Simulation summary

| Crystal | Space group | System | Functional | Remark | Result | experiment |
|---|---|---|---|---|---|---|
| B2NP | P-6m2 | at 4.5 GPa | rev-vdW-DF2 | - | volume 12 Å³/atom | - |
| W2Mo2S3Se5 | P3m1 | at a pressure of 6 GPa | DFT (LDA) | - | volume 17 Å³/atom | - |
| h-magnesium oxide | - | at a pressure of 12 GPa | PBE0@PBE | - | calculated smallest direct gap 6.163 eV | MgO (Fm-3m) at ambient pressure: band gap = 7.8 eV |
| gallium niobate | Cmmm | +1.5% biaxial strain in (001), no Poisson relaxation | DFT-PBE | - | lowest optical phonon at the zone centre (negative if imaginary) -76.04 cm⁻¹; mean electronic relative permittivity 5.696 | - |
| GeSi2O6 | C222 | - | SevenNet-l3i5+D3(BJ) (machine-learned potential) | - | formation energy -2.4 eV/atom | - |
| B1 indium nitride | - | - | WC | - | longitudinal speed of sound in a polycrystal 6.063 km/s; transverse speed of sound in a polycrystal 3.477 km/s; elastic Debye temperature 493.4 K | InN (P63mc): Debye temperature = 660 K (298 K) |
| Mo2SSe2Te | P3m1 | at a pressure of 8 GPa | PBE+D3(BJ) | doubtful: the gap is so narrow that the bands may be crossed or inverted | calculated band gap 0.1 eV | - |
| zinc-blende copper(I) chloride | - | initial structure: zinc blende | GFN1-xTB (tight binding) | - | bulk modulus 60 GPa | bulk modulus = 40 GPa (zincblende) |
| TiGeSi | F222 | -0.5% biaxial strain parallel to (001) | DFT-PBE | - | volume 15 Å³/atom | - |
| chromium antimonide | P6_3/mmc | in the TiSb lattice | DFT-PBE | - | mean distance to the nearest neighbour 2.812 Å; mean distance from the Cr site to its 8 nearest neighbours 2.890 Å | - |
| FeNiBP | Pm | at a pressure of 8 GPa | DFT (LDA) | - | volume 9 Å³/atom | - |
| ZnPtO3 | Cmcm | at 4 GPa | MACE-MPA-0 (machine-learned potential) | - | volume 10 Å³/atom | - |